Calculated properties

Pt₃Ti (space group Pmmn, orthorhombic); DFT (r2SCAN); energy of formation: -0.9 eV per atom
V2CSb (space group P63/mmc), on the lattice of Ti2CSb; rev-vdW-DF2; density of states within about 0.2 eV of the Fermi level: 0.999 states/eV per atom
lanthanum lutetium oxide (space group P3m1, trigonal), -1.6% (112̄0) biaxial strain; DFT (r2SCAN); calculated band gap: 4.5 eV [measured: LaLuO3 (Pnma): optical gap 5.6 eV (at an unstated temperature, on a single crystal)]
CuAlTe2 (space group Fdd2); GW (G0W0@r2SCAN); calculated band gap: 2.1 eV [measured: CuAlTe2 (I-42d): band gap 2.06 eV]